First-principles data

## Li8Ba3Ca3Si4N12 (space group P2, monoclinic)
an estimate of Ce³⁺'s light (r2SCAN+U ΔSCF and a learned potential's force constants) results
estimated Stokes shift of the Ce³⁺ emission: 0.32 eV
predicted full width at half maximum of each of the two Ce³⁺ emission sub-bands at 300 K: 237 meV

## LaY(BO3)2 (space group R-3, rhombohedral)
an estimate of Ce³⁺'s light (PBEsol ΔSCF and a learned potential's force constants) results
estimated Stokes shift of the Ce³⁺ emission: 0.15 eV
predicted full width at half maximum of each of the two Ce³⁺ emission sub-bands at 300 K: 168 meV

## Ca2Al2SiO7 (space group P212121)
an estimate of Ce³⁺'s light (r2SCAN+U ΔSCF and a learned potential's force constants) results
estimated Stokes shift of the Ce³⁺ emission: 0.30 eV
predicted full width at half maximum of each of the two Ce³⁺ emission sub-bands at 300 K: 225 meV

## Ca3Al2Hf2SiO12 (space group I41/acd)
an estimate of Ce³⁺'s light (r2SCAN+U ΔSCF and a learned potential's force constants) results
estimated Stokes shift of the Ce³⁺ emission: 0.27 eV
predicted full width at half maximum of each of the two Ce³⁺ emission sub-bands at 300 K: 220 meV

## rhombohedral LaOF (space group R-3m)
an estimate of Ce³⁺'s light (r2SCAN+U ΔSCF and a learned potential's force constants) results
estimated Stokes shift of the Ce³⁺ emission: 0.39 eV
predicted full width at half maximum of each of the two Ce³⁺ emission sub-bands at 300 K: 266 meV

## Lu5Si9N17 (space group P-42m, tetragonal)
an estimate of Ce³⁺'s light (r2SCAN+U ΔSCF and a learned potential's force constants) results
remark: in a strongly distorted host
estimated Stokes shift of the Ce³⁺ emission: 0.15 eV
predicted full width at half maximum of each of the two Ce³⁺ emission sub-bands at 300 K: 163 meV

## Lu3AlO6 (space group R-3)
an estimate of Ce³⁺'s light (PBEsol ΔSCF and a learned potential's force constants) results
estimated Stokes shift of the Ce³⁺ emission: 0.13 eV
predicted full width at half maximum of each of the two Ce³⁺ emission sub-bands at 300 K: 153 meV

## Rb2GdScO4 (space group Pbcn)
an estimate of Ce³⁺'s light (r2SCAN+U ΔSCF and a learned potential's force constants) results
estimated Stokes shift of the Ce³⁺ emission: 0.29 eV
predicted full width at half maximum of each of the two Ce³⁺ emission sub-bands at 300 K: 234 meV

## CaLa5Si12ON21 (space group P1)
an estimate of Ce³⁺'s light (r2SCAN+U ΔSCF and a learned potential's force constants) results
estimated Stokes shift of the Ce³⁺ emission: 0.43 eV
predicted full width at half maximum of each of the two Ce³⁺ emission sub-bands at 300 K: 280 meV

## YAl3S6 (space group P-31c, trigonal)
an estimate of Ce³⁺'s light (r2SCAN+U ΔSCF and a learned potential's force constants) results
estimated Stokes shift of the Ce³⁺ emission: 0.13 eV
predicted full width at half maximum of each of the two Ce³⁺ emission sub-bands at 300 K: 146 meV

## high-temperature BaGeO3
an estimate of Ce³⁺'s light (r2SCAN+U ΔSCF and a learned potential's force constants) results
estimated Stokes shift of the Ce³⁺ emission: 0.44 eV
predicted full width at half maximum of each of the two Ce³⁺ emission sub-bands at 300 K: 264 meV

## Sr3AlO4F (space group I4/mcm)
an estimate of Ce³⁺'s light (PBEsol ΔSCF and a learned potential's force constants) results
estimated Stokes shift of the Ce³⁺ emission: 0.17 eV
predicted full width at half maximum of each of the two Ce³⁺ emission sub-bands at 300 K: 167 meV